Relaxed structures from a DFT study of Ru on B's site in BN (F-43m)

They can include metastable forms and reference structures, such as a clean host or a free molecule. Learned potentials proposed many of the starting structures, and made any amorphous part.

A periodic cell (B63N64Ru, charge -1, net moment 2 μB), relaxed in DD-RSH-CAM with forces of up to 0.14 eV/Å left:
128
Lattice="-7.2194 0 7.2194 0 7.2194 7.2194 -7.2194 7.2194 0" pbc="T T T"
N -2.706 2.708 2.707
N -4.512 4.513 2.706
N -6.321 6.317 2.716
N -8.122 8.118 2.716
B -3.609 3.61 3.611
B -5.416 5.416 3.613
B -7.221 7.218 3.611
B -9.023 9.022 3.613
B -5.412 9.027 3.616
N -4.512 2.707 4.512
N -6.316 4.513 4.513
N -2.704 4.515 4.514
N -8.124 6.315 4.514
N -4.511 6.317 4.514
N -9.926 8.122 4.513
N -6.316 8.122 4.514
N -8.122 9.927 4.514
B -5.417 3.61 5.418
B -7.22 5.413 5.415
B -3.605 5.418 5.42
B -9.026 7.219 5.415
B -5.413 7.22 5.416
B -10.829 9.021 5.418
B -7.219 9.025 5.416
B -9.02 10.832 5.421
N -6.321 2.714 6.317
N -8.123 4.514 6.314
N -4.511 4.514 6.317
N -9.925 6.315 6.314
N -6.317 6.317 6.317
N -2.704 6.326 6.325
N -11.727 8.116 6.317
N -8.121 8.121 6.317
N -4.514 8.123 6.315
N -9.925 9.926 6.317
N -6.315 9.923 6.315
N -8.113 11.731 6.324
B -7.221 3.609 7.219
B -9.025 5.414 7.219
B -5.413 5.414 7.221
B -10.831 7.218 7.219
B -7.219 7.219 7.22
B -3.606 7.223 7.224
Ru -0.027 7.194 7.191
B -12.611 9.048 7.244
B -9.024 9.024 7.221
B -5.413 9.025 7.221
B -10.832 10.825 7.226
B -7.216 10.831 7.224
B -9.059 12.596 7.269
N -8.121 2.716 8.116
N -9.926 4.514 8.12
N -6.316 4.514 8.121
N -11.725 6.318 8.115
N -8.121 6.317 8.12
N -4.514 6.316 8.122
N -9.925 8.122 8.121
N -6.317 8.121 8.12
N -2.715 8.12 8.119
N -11.71 9.948 8.123
N -8.123 9.923 8.123
N -4.512 9.926 8.121
N -9.96 11.697 8.128
N -6.319 11.722 8.118
N -13.392 8.27 8.277
N -8.305 13.348 8.337
B -9.022 3.611 9.022
B -10.829 5.416 9.021
B -7.219 5.414 9.025
B -9.024 7.22 9.025
B -5.413 7.22 9.026
B -10.824 9.026 9.028
B -7.218 9.025 9.026
B -3.61 9.021 9.022
B -12.632 10.834 9.029
B -9.028 10.818 9.035
B -5.417 10.828 9.021
B -10.839 12.629 9.035
B -12.61 7.24 9.052
B -14.419 9.049 9.052
B -7.25 12.599 9.063
B -9.056 14.407 9.062
N -8.122 4.514 9.925
N -9.925 6.317 9.925
N -6.315 6.315 9.922
N -11.709 8.122 9.947
N -8.123 8.123 9.922
N -4.512 8.123 9.924
N -13.537 9.949 9.948
N -9.93 9.925 9.924
N -6.315 9.926 9.924
N -11.733 11.727 9.924
N -8.123 11.694 9.962
N -9.963 13.534 9.961
B -9.02 5.419 10.833
B -10.833 7.225 10.826
B -7.216 7.222 10.831
B -9.029 9.033 10.819
B -5.417 9.021 10.828
B -14.433 10.824 10.826
B -10.83 10.827 10.829
B -7.227 10.829 10.829
B -12.625 12.628 10.819
B -9.031 12.626 10.838
B -10.829 14.431 10.829
N -8.114 6.324 11.729
N -9.962 8.127 11.694
N -6.318 8.12 11.72
N -11.733 9.925 11.727
N -8.123 9.963 11.693
N -13.531 11.694 11.693
N -9.928 11.729 11.729
N -11.695 13.534 11.693
B -9.063 7.269 12.594
B -10.839 9.033 12.63
B -7.253 9.06 12.598
B -12.625 10.818 12.63
B -9.032 10.837 12.627
B -14.389 12.592 12.594
B -10.821 12.626 12.627
B -12.6 14.402 12.599
N -8.313 8.336 13.339
N -13.326 13.339 13.337
N -9.963 9.962 13.533
N -11.695 11.694 13.533
B -9.055 9.058 14.403
B -10.829 10.828 14.429
B -12.601 12.6 14.402

A periodic cell (B63N64Ru, charge -2, net moment 3 μB), relaxed in DD-RSH-CAM with forces of up to 0.34 eV/Å left:
128
Lattice="-7.2194 0 7.2194 0 7.2194 7.2194 -7.2194 7.2194 0" pbc="T T T"
N -2.706 2.705 2.704
N -4.515 4.513 2.704
N -6.321 6.32 2.712
N -8.118 8.117 2.713
B -3.611 3.609 3.61
B -5.422 5.42 3.608
B -7.22 7.218 3.604
B -9.018 9.017 3.608
N -4.514 2.705 4.512
N -6.318 4.513 4.512
N -2.707 4.513 4.512
N -8.123 6.316 4.513
N -4.515 6.316 4.511
N -9.925 8.12 4.512
N -6.317 8.121 4.513
N -8.122 9.923 4.512
B -5.421 3.608 5.421
B -7.222 5.412 5.413
B -3.609 5.42 5.421
B -9.026 7.217 5.414
B -5.413 7.22 5.413
B -10.831 9.017 5.421
B -7.218 9.024 5.413
B -9.018 10.83 5.421
N -6.321 2.715 6.318
N -8.123 4.514 6.314
N -4.514 4.513 6.315
N -9.924 6.316 6.315
N -6.318 6.317 6.316
N -2.716 6.32 6.318
N -11.724 8.117 6.318
N -8.121 8.12 6.316
N -4.516 8.122 6.315
N -9.926 9.924 6.315
N -6.317 9.923 6.314
N -8.118 11.722 6.318
B -7.219 3.603 7.22
B -9.026 5.412 7.218
B -5.413 5.412 7.221
B -10.836 7.219 7.22
B -7.22 7.218 7.22
B -3.604 7.218 7.219
B -9.027 9.025 7.221
B -5.414 9.025 7.218
B -10.829 10.829 7.229
B -7.22 10.834 7.22
B -12.614 9.044 7.257
B -9.045 12.611 7.257
N -8.118 2.715 8.116
N -9.925 4.513 8.12
N -6.316 4.514 8.121
N -11.724 6.32 8.116
N -8.122 6.317 8.12
N -4.516 6.315 8.121
N -9.924 8.121 8.121
N -6.318 8.12 8.12
N -2.716 8.117 8.116
N -8.123 9.922 8.121
N -4.515 9.924 8.12
N -11.696 9.961 8.123
N -9.962 11.695 8.124
N -6.321 11.722 8.116
N -13.34 8.32 8.321
N -8.322 13.335 8.324
B -9.019 3.607 9.018
B -10.831 5.42 9.018
B -7.218 5.412 9.026
B -9.027 7.221 9.027
B -5.414 7.216 9.026
B -12.614 7.258 9.046
B -14.401 9.044 9.046
B -10.825 9.03 9.031
B -7.222 9.025 9.026
B -3.609 9.017 9.019
B -12.628 10.833 9.031
B -9.031 10.822 9.031
B -5.421 10.829 9.019
B -10.835 12.626 9.031
B -7.259 12.611 9.047
B -9.046 14.399 9.047
N -8.123 4.513 9.923
N -9.926 6.316 9.923
N -6.317 6.315 9.922
N -8.123 8.122 9.922
N -4.514 8.121 9.923
N -9.928 9.926 9.926
N -6.317 9.924 9.924
N -11.732 11.729 9.926
N -11.696 8.122 9.961
N -13.535 9.962 9.961
N -8.125 11.694 9.961
N -9.964 13.532 9.961
B -9.018 5.42 10.831
B -10.83 7.229 10.83
B -7.22 7.218 10.836
B -12.628 9.03 10.834
B -9.031 9.03 10.824
B -5.421 9.017 10.831
B -14.429 10.828 10.83
B -10.83 10.828 10.829
B -7.231 10.829 10.829
B -12.628 12.626 10.824
B -9.031 12.626 10.835
B -10.829 14.427 10.829
N -8.119 6.32 11.722
N -9.963 8.124 11.694
N -6.321 8.117 11.722
N -11.731 9.926 11.729
N -8.125 9.963 11.693
N -13.534 11.694 11.693
N -9.928 11.729 11.729
N -11.695 13.532 11.693
B -9.047 7.259 12.613
B -10.835 9.03 12.628
B -7.26 9.047 12.612
B -12.627 10.822 12.628
B -9.032 10.834 12.628
B -14.399 12.61 12.612
B -10.823 12.626 12.628
B -12.611 14.397 12.612
N -8.327 8.328 13.334
N -13.331 13.329 13.333
N -9.964 9.963 13.533
N -11.695 11.693 13.532
Ru -7.218 7.22 14.428
B -9.048 9.047 14.399
B -10.83 10.828 14.428
B -12.611 12.609 14.399

A periodic cell (B63N64Ru, charge +3), relaxed in DD-RSH-CAM with forces of up to 0.13 eV/Å left:
128
Lattice="-7.2194 0 7.2194 0 7.2194 7.2194 -7.2194 7.2194 0" pbc="T T T"
B -1.815 3.616 1.805
B -3.605 5.408 1.805
N -2.71 2.709 2.712
N -4.513 4.511 2.713
N -6.32 6.317 2.711
N -8.123 8.121 2.711
B -5.412 1.81 3.602
B -1.813 1.811 3.611
B -7.216 3.612 3.604
B -3.612 3.61 3.608
B -0.009 3.608 3.603
B -9.031 5.411 3.622
B -5.41 5.41 3.612
B -1.814 5.408 3.601
B -7.222 7.219 3.616
B -3.612 7.215 3.604
B -5.414 9.027 3.62
N -4.513 2.709 4.513
N -6.318 4.512 4.516
N -2.71 4.512 4.515
N -8.124 6.317 4.516
N -4.515 6.315 4.516
N -9.928 8.124 4.516
N -6.32 8.121 4.516
N -8.125 9.927 4.517
B -3.603 1.813 5.404
B -7.219 1.861 5.358
B -9.031 3.625 5.408
B -5.409 3.619 5.405
B -1.813 3.603 5.407
B -10.818 5.411 5.408
B -7.22 5.417 5.411
B -3.619 5.409 5.407
B -0.005 5.359 5.357
B -9.024 7.221 5.411
B -5.42 7.217 5.411
B -1.863 7.219 5.356
B -7.224 9.021 5.411
B -3.628 9.027 5.407
B -5.413 10.813 5.408
N -6.32 2.712 6.319
N -8.125 4.514 6.32
N -4.516 4.513 6.317
N -9.927 6.317 6.32
N -6.32 6.317 6.321
N -2.714 6.319 6.32
N -11.728 8.122 6.318
N -8.123 8.121 6.321
N -4.517 8.122 6.32
N -9.928 9.926 6.318
N -6.319 9.925 6.321
N -8.121 11.729 6.32
B -5.359 1.862 7.216
B -7.221 3.621 7.214
B -3.612 3.609 7.215
B -9.024 5.417 7.216
B -5.419 5.416 7.212
B -1.867 5.356 7.221
B -10.82 7.221 7.214
B -7.222 7.219 7.214
B -3.624 7.218 7.215
B -9.024 9.023 7.212
B -5.42 9.021 7.217
B -7.223 10.818 7.215
B -3.613 10.827 7.215
Ru -7.229 14.43 7.234
N -8.125 2.712 8.123
N -9.929 4.512 8.127
N -6.32 4.514 8.125
N -11.727 6.316 8.124
N -8.124 6.317 8.126
N -4.517 6.317 8.126
N -9.927 8.122 8.125
N -6.319 8.122 8.126
N -2.715 8.123 8.124
N -11.712 9.949 8.127
N -8.124 9.925 8.125
N -4.514 9.927 8.127
N -9.956 11.705 8.127
N -6.318 11.726 8.125
N -13.389 8.26 8.253
N -8.284 13.385 8.264
B -5.413 3.624 9.023
B -7.223 5.416 9.017
B -3.628 5.409 9.024
B -9.024 7.218 9.017
B -5.419 7.22 9.018
B -10.817 9.029 9.024
B -7.22 9.022 9.018
B -3.62 9.029 9.025
B -9.032 10.814 9.024
B -5.411 10.821 9.026
B -7.222 1.86 9.073
B -12.576 7.22 9.076
B -1.867 7.219 9.08
B -7.22 12.577 9.078
N -8.125 4.512 9.931
N -9.929 6.315 9.931
N -6.319 6.317 9.929
N -8.125 8.122 9.929
N -4.514 8.124 9.93
N -13.535 9.948 9.949
N -9.929 9.926 9.929
N -6.318 9.926 9.93
N -11.735 11.731 9.929
N -11.71 8.124 9.951
N -8.13 11.708 9.951
N -9.953 13.532 9.952
B -5.413 5.411 10.81
B -7.222 7.22 10.817
B -3.612 7.223 10.824
B -9.03 9.028 10.81
B -10.832 10.829 10.826
N -8.122 6.318 11.732
N -9.95 8.126 11.715
N -6.32 8.122 11.73
N -11.735 9.926 11.733
N -8.13 9.947 11.716
N -13.533 11.713 11.718
N -9.93 11.731 11.734
N -11.711 13.532 11.714
B -5.361 7.221 12.576
N -8.268 8.262 13.407
N -13.39 13.403 13.41
N -9.954 9.95 13.536
N -11.71 11.707 13.537
B -9.088 9.083 14.429
B -12.576 12.573 14.43

A periodic cell (B63N64Ru, charge -3, net moment 2 μB), relaxed in DD-RSH-CAM with forces of up to 0.24 eV/Å left:
128
Lattice="-7.2194 0 7.2194 0 7.2194 7.2194 -7.2194 7.2194 0" pbc="T T T"
N -2.706 2.705 2.705
N -4.514 4.513 2.705
N -6.322 6.321 2.716
N -8.118 8.116 2.716
B -3.611 3.609 3.61
B -5.425 5.423 3.608
B -7.22 7.218 3.605
B -9.015 9.013 3.608
N -4.514 2.705 4.514
N -6.318 4.513 4.511
N -2.707 4.512 4.514
N -8.123 6.315 4.516
N -4.514 6.316 4.511
N -9.925 8.121 4.512
N -6.317 8.121 4.516
N -8.122 9.924 4.512
B -5.424 3.607 5.423
B -7.222 5.411 5.412
B -3.608 5.424 5.423
B -9.028 7.216 5.412
B -5.412 7.221 5.412
B -10.832 9.013 5.424
B -7.217 9.026 5.412
B -9.015 10.83 5.423
N -6.322 2.719 6.318
N -8.123 4.515 6.316
N -4.513 4.513 6.316
N -9.923 6.315 6.316
N -6.318 6.317 6.318
N -2.718 6.321 6.319
N -11.722 8.116 6.319
N -8.121 8.12 6.317
N -4.516 8.122 6.316
N -9.926 9.924 6.315
N -6.317 9.922 6.316
N -8.118 11.718 6.319
B -7.222 3.603 7.222
B -9.029 5.41 7.219
B -5.412 5.411 7.223
B -10.836 7.217 7.222
B -7.22 7.219 7.222
B -3.604 7.22 7.223
B -9.028 9.026 7.224
B -5.411 9.027 7.219
B -10.829 10.828 7.233
B -7.218 10.834 7.223
B -12.624 9.035 7.26
B -9.035 12.621 7.26
N -8.12 2.724 8.118
N -9.926 4.513 8.122
N -6.317 4.516 8.122
N -11.717 6.319 8.118
N -8.122 6.317 8.12
N -4.517 6.316 8.122
N -9.923 8.121 8.122
N -6.318 8.12 8.12
N -2.723 8.118 8.118
N -8.123 9.921 8.122
N -4.514 9.924 8.122
N -11.697 9.96 8.125
N -9.962 11.696 8.125
N -6.32 11.713 8.119
N -13.347 8.315 8.312
N -8.312 13.341 8.312
B -9.016 3.61 9.016
B -10.829 5.423 9.016
B -7.219 5.411 9.029
B -12.637 7.248 9.019
B -9.028 7.22 9.029
B -5.412 7.217 9.029
B -14.411 9.023 9.02
B -10.828 9.027 9.032
B -7.221 9.026 9.029
B -3.61 9.014 9.016
B -12.63 10.83 9.033
B -9.029 10.826 9.033
B -5.424 10.827 9.017
B -10.831 12.628 9.033
B -7.248 12.634 9.02
B -9.022 14.408 9.02
N -8.123 4.513 9.925
N -9.926 6.316 9.925
N -6.317 6.315 9.922
N -8.123 8.121 9.923
N -4.513 8.121 9.925
N -9.929 9.927 9.926
N -6.317 9.924 9.925
N -11.731 11.729 9.926
N -11.701 8.123 9.958
N -13.535 9.957 9.959
N -8.124 11.699 9.959
N -9.958 13.533 9.958
B -9.017 5.422 10.833
B -10.833 7.234 10.828
B -7.22 7.218 10.839
B -12.629 9.029 10.832
B -9.032 9.031 10.827
B -5.423 9.015 10.833
B -14.424 10.824 10.827
B -10.829 10.828 10.832
B -7.235 10.832 10.827
B -12.627 12.625 10.827
B -9.03 12.627 10.831
B -10.826 14.422 10.828
N -8.12 6.319 11.72
N -9.965 8.125 11.692
N -6.32 8.118 11.72
N -11.732 9.926 11.73
N -8.125 9.965 11.691
N -13.534 11.691 11.691
N -9.927 11.73 11.73
N -11.694 13.531 11.692
B -9.043 7.26 12.622
B -10.831 9.035 12.632
B -7.261 9.044 12.622
B -12.623 10.826 12.632
B -9.036 10.83 12.632
B -14.399 12.612 12.622
B -10.828 12.621 12.632
B -12.617 14.396 12.622
N -8.347 8.351 13.33
N -13.312 13.305 13.33
N -9.968 9.967 13.538
N -11.691 11.69 13.538
Ru -7.22 7.218 14.373
B -9.022 9.022 14.421
B -10.83 10.828 14.42
B -12.637 12.634 14.421

A periodic cell (B63N64Ru, atomic moments summing to 0.8 μB), relaxed in r2SCAN with forces of up to 0.16 eV/Å left:
128
Lattice="-7.2194 0 7.2194 0 7.2194 7.2194 -7.2194 7.2194 0" pbc="T T T"
Ru -7.217 7.221 0.122
N -2.707 2.706 2.7
N -4.514 4.513 2.699
N -6.326 6.326 2.691
N -8.114 8.112 2.691
B -1.805 1.803 3.602
B -3.611 3.609 3.606
B -9.032 5.406 3.626
B -5.416 5.416 3.602
B -7.22 7.219 3.603
B -5.407 9.033 3.626
N -4.512 2.708 4.506
N -6.317 4.516 4.504
N -2.709 4.511 4.505
N -8.122 6.317 4.508
N -4.516 6.316 4.505
N -9.924 8.122 4.505
N -6.318 8.121 4.508
N -8.123 9.922 4.505
B -3.606 1.805 5.41
B -9.027 3.617 5.413
B -5.414 3.615 5.409
B -1.807 3.603 5.409
B -10.823 5.412 5.414
B -7.218 5.416 5.411
B -3.615 5.414 5.409
B -9.024 7.221 5.411
B -5.416 7.218 5.412
B -7.222 9.022 5.412
B -3.617 9.027 5.414
B -5.413 10.821 5.414
N -6.316 2.72 6.313
N -8.122 4.516 6.313
N -4.515 4.515 6.308
N -9.925 6.318 6.313
N -6.318 6.317 6.313
N -2.718 6.314 6.312
N -11.723 8.123 6.313
N -8.122 8.12 6.313
N -4.515 8.12 6.313
N -9.925 9.923 6.308
N -6.318 9.922 6.313
N -8.125 11.718 6.312
B -7.215 3.615 7.215
B -3.61 3.61 7.216
B -9.024 5.416 7.219
B -5.415 5.415 7.215
B -10.826 7.224 7.215
B -7.22 7.219 7.217
B -3.614 7.214 7.215
B -9.025 9.023 7.215
B -5.417 9.021 7.218
B -12.579 9.082 7.229
B -7.225 10.823 7.215
B -9.08 12.576 7.228
N -8.115 2.713 8.115
N -9.927 4.514 8.119
N -6.315 4.516 8.12
N -11.73 6.325 8.114
N -8.122 6.318 8.118
N -4.516 6.314 8.12
N -9.924 8.123 8.12
N -6.318 8.12 8.119
N -2.711 8.113 8.114
N -8.125 9.922 8.12
N -4.513 9.924 8.118
N -11.691 9.968 8.122
N -9.967 11.691 8.122
N -6.325 11.724 8.115
N -13.313 8.353 8.298
N -8.342 13.309 8.291
B -9.024 3.613 9.023
B -5.405 3.626 9.03
B -10.828 5.417 9.022
B -7.22 5.416 9.024
B -3.626 5.404 9.03
B -9.024 7.219 9.024
B -5.416 7.218 9.024
B -10.813 9.034 9.03
B -7.22 9.022 9.024
B -3.612 9.022 9.023
B -9.034 10.812 9.03
B -5.416 10.825 9.023
B -12.573 7.26 9.065
B -14.402 9.089 9.067
B -7.257 12.569 9.065
B -9.085 14.398 9.063
N -8.123 4.514 9.924
N -9.926 6.317 9.923
N -6.317 6.316 9.924
N -8.123 8.122 9.924
N -4.514 8.121 9.923
N -9.926 9.925 9.931
N -6.317 9.924 9.924
N -11.733 11.733 9.931
N -11.694 8.13 9.962
N -13.53 9.966 9.963
N -8.129 11.693 9.962
N -9.964 13.528 9.961
B -7.218 3.616 10.835
B -9.025 5.415 10.827
B -5.414 5.412 10.825
B -10.822 7.222 10.835
B -7.22 7.218 10.829
B -9.026 9.026 10.825
B -5.415 9.023 10.827
B -10.829 10.829 10.834
B -7.222 10.822 10.835
B -10.836 14.435 10.835
N -8.121 6.318 11.727
N -9.945 8.123 11.713
N -6.319 8.119 11.726
N -11.73 9.928 11.735
N -8.123 9.945 11.712
N -13.536 11.711 11.712
N -9.929 11.73 11.736
N -11.714 13.535 11.713
B -9.052 7.234 12.607
B -7.233 9.055 12.605
B -14.426 12.602 12.605
B -12.608 14.423 12.607
N -8.258 8.262 13.394
N -13.403 13.393 13.394
N -9.95 9.95 13.535
N -11.709 11.708 13.535
B -9.062 9.062 14.412
B -10.83 10.829 14.436
B -12.598 12.594 14.411
